DFT results

Crystal  Space group  System  Functional  Remark  Result  measured
La2Cu2O5  No. 55  -  r2SCAN+U  -  volume per atom 12.5 A^3/atom  volume 12.52 Å³/atom (296 K, diffraction)
ordered Mg0.75Zn0.25In0.25Ga1.75Te4  No. 81  -  HSE06  -  calculated energy gap 1.96 eV  -
Sc3Mo4N8  No. 194  (10-12) face  r²SCAN  -  surface energy σ 1.97 J/m2  -
Tb2PbO  No. 129  -  r²SCAN  4f moments left out  net magnetic moment μ 0.00 Bohr magnetons per atom  -
LaNiGe2  No. 63  (131) face  PET-MAD  -  ΔE_ads of undissociated CH4 (relaxed and computed with an ML potential) -0.41 eV  -
Be3(PO4)2  C2/c  -  HSE06  -  calculated minimum direct band gap 8.71 eV; crystallographic density D_x 2.85 g/cm3; energy relative to competing phases -51 meV per atom  -
MoIr2Pt6  No. 162  -  r²SCAN  -  net magnetic moment μ 0.00 Bohr magnetons per atom  -
CoNi2  No. 194  -  r²SCAN  -  largest atomic magnetic moment 2.02 μB; J_s 1.24 T; Fermi-level spin polarization magnitude 75 %; energy by which FM order is favored over the best competing order 16 meV per magnetic atom  -
ordered Zr0.5Ti0.5Co2  No. 216  (100) face  r²SCAN  -  workfunction 4.15 eV  -
La6SnTe7  No. 146  -  HSE06  -  calculated minimum direct band gap 0.71 eV  -
Er6Mg23  No. 225  -  r²SCAN  -  volume per atom 24.3 A^3/atom  -
VRu3Ir2  No. 189  (11-20) face  r²SCAN  -  surface energy σ 2.97 J/m2  -
ScCr5Te9  No. 147  -  r2SCAN+rVV10  the magnetic order is undecided  largest atomic magnetic moment 3.34 μB; J_s 0.18 T; Fermi-level spin polarization magnitude 74 %; energy by which FM order is favored over the best competing order -1 meV per magnetic atom  -
beta-VTeO4  -  -  r²SCAN  -  volume per atom 13.5 A^3/atom  volume 12.78 Å³/atom (diffraction)
Sr7GeN6  No. 60  -  HSE06  -  calculated energy gap 2.15 eV  -
Cu2ZnGeTeS3  No. 8  -  HSE06  -  heat of formation -0.48 eV/atom  -
Rb4LiSn2VO7  No. 160  -  r2SCAN+rVV10  -  heat of formation -2.02 eV/atom  -
ordered K0.25Na0.75GaTe2  No. 4  -  HSE06  -  calculated energy gap 2.41 eV  -
L12 PdCu3  No. 221  (111) face  RPBE  on (111), next to Pd  activation barrier E_a for dissociating gaseous H2 on the surface, calculated with the RPBE functional 0.34 eV; transition-state energy E_TS for dissociative adsorption of H2 with the RPBE functional 0.34 eV  -
radium carbonate  No. 59  -  r2SCAN+rVV10  -  crystallographic density D_x 6.78 g/cm3; energy relative to competing phases 14 meV per atom; E_coh 5.97 eV/atom  -
Mg3WN4  No. 186  -  HSE06  -  net magnetic moment μ 0.00 Bohr magnetons per atom  -
Cu4Mg8Al3SiSe16  No. 1  -  r2SCANh  -  heat of formation -1.05 eV/atom  -
HfCu2Si2  No. 129  -  r²SCAN  -  crystallographic density D_x 8.38 g/cm3; energy relative to competing phases 46 meV per atom; E_coh 5.07 eV/atom; density of states at the Fermi level 0.32 per eV per atom  -
BiW2O7  No. 13  compare: mixture  BEEF-vdW against the same mixture relaxed again  -  ΔE vs. competing-phase mixture (BEEF-vdW) 50 meV per atom  -